DFT results

| Formula | Space group | System | Method | Remark | Result | measured |
|---|---|---|---|---|---|---|
| Al3GaN4 | P3m1 | - | SevenNet-l3i5+D3(BJ) (machine-learned potential) | - | volume 10.7 Å³/atom | - |
| tetragonal O9 Pb3 Ti2 Zr1 | #123 | - | MACE-MPA-0 (machine-learned potential) | - | volume 13.4 Å³/atom | - |
| tetragonal Fe2 Se1 Te1 | #99 | -2.4% (001) biaxial strain | rev-vdW-DF2 | - | volume 18.9 Å³/atom | - |
| hexagonal Al1 Cd2 In1 O5 | #194 | - | DFT-r2SCAN | - | hole mass (harmonic mean over directions) 3.649 m_e | - |
| hexagonal GaP (gallium(III) phosphide) | #186 | cell parameters taken from InP | r2SCAN+D3(BJ) | - | shear modulus (Hill average) 40.17 GPa; Young's modulus (Hill average) 79.73 GPa; elastic constant C11 82.43 GPa; elastic constant C12 0.74 GPa; elastic constant C13 -4.79 GPa | unstrained GaP (F-43m): shear modulus = 55.3 GPa (isotropic average of measured elastic constants), Young's modulus = 142 GPa |
| orthorhombic P₂Se₅ (phosphorus pentaselenide) | #43 | +1.2% (100) biaxial strain | DFT-PBEsol | - | lattice constant a 10.04 Å; lattice constant b 22.73 Å; lattice constant c 6.966 Å; density 3.816 g/cm³; mean distance to the nearest neighbour 2.169 Å; shortest distance from Se to its first shell of neighbours 2.074 Å | - |
| hexagonal In (indium) | #191 | - | DFT-PBEsol | - | density 7.238 g/cm³; mean distance to the nearest neighbour 3.021 Å; lattice constant a 3.173 Å; lattice constant c 3.021 Å; mean distance from the In site to its 8 nearest neighbours 3.135 Å | In (distorted ccp, I4/mmm): density = 7.31 g/cm³ |
| monoclinic Sb₂O₅ (diantimony pentoxide) | #14 | - | DFT-r2SCAN | - | shortest distance from Sb to its first shell of neighbours 1.882 Å; longest distance from Sb to its first shell of neighbours 2.148 Å | - |
| Ga1 In1 Se2 | - | sheet, cell parameters taken from InGaS₂ | PBE+D3(BJ) | doubtful | electron affinity 3.85 eV | - |
| orthorhombic Cu₂CoSnS₄ (CCoTS) | #42 | - | DFT-PBEsol | - | lattice constant a 7.527 Å; lattice constant b 7.559 Å; lattice constant c 10.47 Å; density 4.827 g/cm³; mean distance to the nearest neighbour 2.251 Å; shortest distance from Cu to its first shell of neighbours 2.256 Å | Cu2CoSnS4 (tetragonal, I-42m): density = 4.56 g/cm³ (calculated from lattice parameters, X-ray) |
| α-tungstic oxide | #130 | - | DFT-PBE | doubtful | lattice constant c 8.033 Å; shortest distance from W to another atom 1.751 Å | a = 5.288, c = 7.863 Å (diffraction) |
| Ta2SiS2 | R-3m | -1.5% biaxial strain in the (0001) plane | PBE+D3(BJ) | - | lattice constant a 3.451 Å; lattice constant c 26.00 Å; density 8.437 g/cm³; mean distance to the nearest neighbour 2.492 Å; shortest distance from Ta to its first shell of neighbours 2.487 Å; longest distance from Ta to its first shell of neighbours 2.499 Å | - |
| rhombohedral antimony(III) selenide | - | - | DFT (LDA) | - | formation energy -0.23 eV/atom | Sb2Se3 (orthorhombic, Pnma): formation enthalpy = -127.6 kJ/mol (298 K) |
| orthorhombic Ag1 Fe1 K1 O2 | #66 | - | PBE+U | - | largest spin moment on one atom 4.040 μB | - |
| hexagonal Hf1 N2 Ti1 | #187 | - | PET-OMat-S (machine-learned potential) | - | elastic constant C44 86.22 GPa; Poisson's ratio (Hill average) 0.267; longitudinal speed of sound in a polycrystal 6.570 km/s; transverse speed of sound in a polycrystal 3.702 km/s; elastic Debye temperature 551.6 K | - |
| orthorhombic C1 Hf1 N1 Zr1 | #25 | - | DFT-r2SCAN | - | density of states within about 0.4 eV of the Fermi level 0.342 states/eV per atom | - |
| hexagonal As2 Eu1 Ni1 Tm1 | #186 | - | PBE+U | - | formation energy -1.08 eV/atom | - |
| Al2PAs | R3m | -1.5% uniaxial strain along [11-20] | SevenNet-l3i5+D3(BJ) (machine-learned potential) | without LO-TO splitting | highest zone-center phonon frequency 423 cm-1 | - |
| perovskite-type rubidium niobate | #38 | -4.5% (001) biaxial strain | DFT-PBEsol | - | static dielectric constant 18.8 | unstrained RbNbO3 (Amm2): static permittivity = 76 (powder, 200 K, dielectric measurement) |
| rhombohedral S8 Sn3 Zr1 | #166 | +1.6% uniaxial strain parallel to [0001] | PET-OMat-S (machine-learned potential) | without LO-TO splitting | highest zone-center phonon frequency 312 cm-1 | - |
| CsCl-type CuZr | - | - | DFT-r2SCAN | - | density of states within about 0.2 eV of the Fermi level 0.589 states/eV per atom; mean Fermi velocity 4.359 10⁵ m/s; spin polarisation near the Fermi level -4.09 %; largest spin moment on one atom 0.395 μB; energy relative to the Cm structure 27.64 meV/atom | - |
| rhombohedral CdSnO₃ (cadmium metastannate) | #155 | - | DFT-r2SCAN | - | lowest optical phonon at the zone centre (negative if imaginary) 82.47 cm⁻¹ | - |
| VWO4 | I-4m2 | - | DFT-r2SCAN | doubtful | density 8.017 g/cm³ | - |
| hexagonal rubidium nickel fluoride | #194 | - | DFT-r2SCAN | - | largest spin moment on one atom 1.740 μB | - |
| monoclinic MnSb₂S₄ | - | - | DFT (LDA) | - | calculated band gap 0.36 eV | MnSb2S4 (phase not stated): band gap = 1.0 eV (600 to 750 K, thermal gap, electrical conductivity) |
| orthorhombic O4 Si1 Sn1 | #65 | - | PET-OMat-S+D3(BJ) (machine-learned potential) | - | volume 10.1 Å³/atom | - |
| germanium-I | - | - | DFT-PBE | - | shear modulus (Hill average) 44.80 GPa; Young's modulus (Hill average) 107.4 GPa; elastic constant C11 104.2 GPa; elastic constant C12 37.06 GPa; elastic constant C44 54.35 GPa; Poisson's ratio (Hill average) 0.199 | shear modulus = 55.3 GPa, Young's modulus = 132 GPa, C11 = 131.5 GPa (298 K), C12 = 48.8 GPa (single crystal, 298 K), C44 = 67.1 GPa (diamond structure), Poisson's ratio = 0.207 (isotropic average of measured elastic constants) |
| Hf3TiN4 | Pm-3m | - | WC | doubtful: it includes the strain energy of another functional's geometry | formation energy -1.85 eV/atom | - |
| rhombohedral Ga1 O3 Sc1 | #161 | cell parameters taken from InGaO₃ | DFT-PBE | without LO-TO splitting | highest zone-center phonon frequency 584 cm-1 | - |
| tetragonal Pt1 Sn2 | #139 | cell parameters taken from PtBi₂ | PBE+D3(BJ) | - | calculated band gap 0.00 eV | - |
| trigonal Mg1 O3 Zn2 | #156 | -3% uniaxial strain parallel to [1-100] | DFT-PBEsol | - | hole mass (harmonic mean over directions) 0.803 m_e; energy relative to the unstrained cell 4.054 meV/atom; uniaxial stress, positive in tension -3.401 GPa | - |
| Cu3Au-type PtCu₃ | - | - | DFT-PBE | - | volume 13.0 Å³/atom | - |